Crystal, Space group, Case, Method, Remark, Result, lab value
Mg-Ag compound Mg4Ag3, I4/mmm, -, TPSS, doubtful: it includes the strain energy of another functional's geometry, energy of formation -0.2 eV per atom, -
B20 CrGe, P213, -, rev-vdW-DF2, -, net moment 0.4 μB per atom, -
C10H6O6, C2/c, P = 4.5 GPa, SOGGA11, -, computed band gap 2.2 eV, -
ordered CsMg0.5Zn0.5P, P-4m2, -, PET-OMat-S (machine-learned potential), -, bulk modulus 19 GPa, -
Ni2SiO4 spinel, -, -, HSE06, -, volume 9 Å³ per atom, "volume 9.30 Å³/atom (296 K, diffraction)"
W-Pt compound WPt4, I4/m, +1.2% isotropic strain within the (110) plane, PET-OMAD-S (machine-learned potential), -, volume 15 Å³ per atom, -
Ca3Ta2O3S4, P63, -, HSE06, -, volume 19 Å³ per atom, -
yttrium scandium arsenide (YSc2As3), I4/mmm, -, PBEsol, -, density of states within about 0.2 eV of the Fermi level 0.131 states/eV per atom, -
scandium ruthenium arsenide (ScRu2As2), I4/mmm, -, LDA, -, density of states within about 0.2 eV of the Fermi level 0.472 states/eV per atom, -
C3H12GaN, R3m, P = 6 GPa, rVV10, doubtful, mean electron mass 1.64 electron masses, -
barium nickel palladium antimonide (Ba2Ni2Pd2Sb3), I-4m2, -, vdW-DF2, -, density of states within about 0.2 eV of the Fermi level 0.673 states/eV per atom, -
VTaFe4, F-43m, -, r²SCAN, "doubtful: the cells may be in different spin or electronic states, so their differences needn't come from the stated change", bulk modulus 177 GPa, -